First-principles data

Formula  Symmetry  observed  Method  Remark  E$_{form}$ [eV/atom]
NiPdSn$_4$  P4/mmm  -  mBEEF  -  -0.36
Li4IrCu  I422  -  DFT (r2SCAN)  -  -0.02
rock-salt MgSe  Fm-3m  formation enthalpy -272.3 kJ/mol, or -1.411 eV/atom (rocksalt, 298 K)  DFT (PBEsol)  -  -1.26
Mg$_3$N$_2$  R$\bar{3}$c  Mg3N2 (Ia-3): formation enthalpy -110.7 kcal/mol (from heat of explosion of lead azide-metal powder mixtures, explosion calorimetry)  DFT (r2SCAN)  -  -0.86
BeCu2SnTe4  I-42m  -  DFT (PBEsol)  -  -0.14
InYOSe2  P4/nmm, tetragonal  -  DFT (PBEsol)  -  -1.80
CaCu$_4$Tl  F$\bar{4}$3m  -  DFT (PBEsol)  -  -0.11
Al$_4$As$_2$PSb  R3m  -  DFT (LDA)  -  -0.37
CuHfZr$_4$  P4/mmm  -  PET-OMAD-S (machine-learned potential)  -  -0.04
BeS$_3$SeZn$_3$  R3m  -  DFT (r2SCAN)  -  -0.98
NaPTe$_2$Zr$_2$  R$\bar{3}$m  -  DFT (r2SCAN)  -  -1.33
Fe$_2$InPb  Imm2  -  optB88-vdW  doubtful: it includes the strain energy of another functional's geometry  0.21
AlTi  Pmma  AlTi (P4/mmm): formation enthalpy -72.81 kJ/mol, or -0.3773 eV/atom  hybrid DFT (HSE06)  doubtful: it includes the strain energy of another functional's geometry  -0.40
AuCuY$_2$  Fm$\bar{3}$m  -  DFT (PBEsol)  -  -0.55
As$_2$Cs$_4$Zn  R$\bar{3}$m  -  DFT (LDA)  -  -0.48
Al$_4$S$_2$SiSn  I$\bar{4}$  -  DFT (r2SCAN)  -  -0.39
F$_7$Na$_3$Ti  R3m  -  DFT (LDA)  doubtful: it includes the strain energy of another functional's geometry  -3.23
CaBi2S4  R-3m  -  LDA+SOC  doubtful: it includes the strain energy of another functional's geometry  -0.91
AlAs$_2$Ga$_2$Sb  Cm  -  DFT (LDA)  -  -0.30
Al$_3$S$_2$Se$_2$  C2/m  -  DFT (r2SCAN)  -  -0.91
As$_2$OS$_2$  Cmc2$_1$  -  DFT (r2SCAN)  doubtful: it includes the strain energy of another functional's geometry  -0.39
Ca$_6$SSe$_3$Te$_2$  C2/m  -  hybrid DFT (HSE06)  doubtful: it includes the strain energy of another functional's geometry  -2.07
YZn$_2$  Fd$\bar{3}$m  YZn2 (Imma): formation enthalpy -143.8 kJ/mol, or -0.4968 eV/atom (powder, 298 K, zinc vapour pressure by dew point)  MACE-MPA-0 (machine-learned potential)  -  -0.35
CaO$_8$TeZr$_2$  Cmmm  -  MS-B86bl  -  -2.48
Fe$_2$GeZn$_2$  P$\bar{3}$m1  -  hybrid DFT (HSE06)  -  0.09
Cu$_2$RuSc$_2$  I4/mmm  -  DFT (PBEsol)  -  -0.41
Pd$_2$Ta$_5$  I4/mmm  -  OFR2  -  -0.22
AgTaZn  P4/nmm  -  PET-OMat-S (machine-learned potential)  -  0.00
Br$_5$ClCs$_2$V$_2$  Amm2  -  r2SCAN+rVV10  not the ground state  -1.87
AlY$_2$Zn  Amm2  -  SCAN  doubtful: it includes the strain energy of another functional's geometry  -0.44
AgAuO$_2$  Pmna  -  hybrid DFT (HSE06)  -  -0.04
O$_4$SnZn$_2$  I$\bar{4}$2d  -  DFT (r2SCAN)  -  -1.59